First-principles data

At the PET-OMAD-S (machine-learned potential) level, the point defect V_Ag (q = 0) in ZrAgScS4 [Imma, no. 74] (relative to the pure elements, supercell of 28 atoms) shows an energy of formation of 0.97 eV.
At the PBEsol level, In2PbO4 [C2/m, no. 12] shows an average volume per atom of 16.0 Å³ per atom.
According to PBEsol, LiNa3B4C4 [P-6m2, no. 187] has a polycrystalline shear modulus in the Voigt-Reuss-Hill approximation of 110.0 GPa, an aggregate Young's modulus Y (VRH) of 262.6 GPa, a C11 of 523.2 GPa, a C12 of 78.02 GPa, a C13 of 2.95 GPa and a C33 of 215.5 GPa.
At the MACE-MPA-0 (machine-learned potential) level, Hf3Cr3AsP2 [P-62m] shows an average volume per atom of 14.7 Å³ per atom.
According to PBEsol+DMFT, CuNiTe [F-43m, no. 216] has a calculated band gap of 0.00 eV.
At the PBEsol level, the point defect V_Ag (q = 0) in Ag2AuPd5 [Pbam, no. 55] (32-atom supercell) shows a DOS near E_F (about ±0.4 eV) of 0.937 states/eV per atom.
In experiments on MnO2 (P42/mnm), the band gap is 0.26 eV (powder). According to MS0, γ-MnO2 [C2/m] (remark: not the ground state) has a calculated band gap of 1.47 eV.
According to LDA, the point defect Sc_i (q = 0) in Sc5Sb4Bi [Immm, no. 71] (30-atom supercell) has a DOS near E_F (about ±0.4 eV) of 0.409 states/eV per atom.
At the r²SCAN level, the point defect V_Cu (q = 0) in CuCsS [Cmcm, no. 63] (36-atom supercell) shows a largest on-site spin moment of 0.097 μ_B.
According to r²SCAN, a BaSi2(0 1 0) slab [C2/m, no. 12] (4.2 Å slab) has a DOS near E_F (about ±0.2 eV) of 0.176 states/eV per atom.
At the PBEsol level, the point defect Au_Si in Heusler Co2MnSi [Fm-3m, no. 225] (1/8 substitution) shows a ΔE_sub of 2.50 eV.
According to HSE06, Cd7S2Se3Te2 [Cm] has a calculated widest gap in the density of states around E_F of 0.793 eV and a calculated E_gap (HOMO-LUMO) of 0.793 eV.
According to LDA, the point defect Ge_Ga in Ga2MgSiN4 [I-42m, no. 121] (1/10 substitution) (remark: doubtful: it includes the strain energy of another functional's geometry) has a ΔE_sub of 2.68 eV.
At the HSE06 level, the point defect P_S in Cd3BeS4 [P-43m, no. 215] (1/16 substitution) (remark: doubtful: it includes the strain energy of another functional's geometry) shows a ΔE_sub of 2.98 eV.
According to LDA, ZnRh2Mg2 [P4/mbm, no. 127] has a DOS near E_F (about ±0.4 eV) of 0.551 states/eV per atom.
According to PET-OMat-S (machine-learned potential), Ni2TaMg [P4/mmm, no. 123] has a lowest optical-branch frequency at the BZ center (negative for an imaginary mode) of 141.7 cm-1.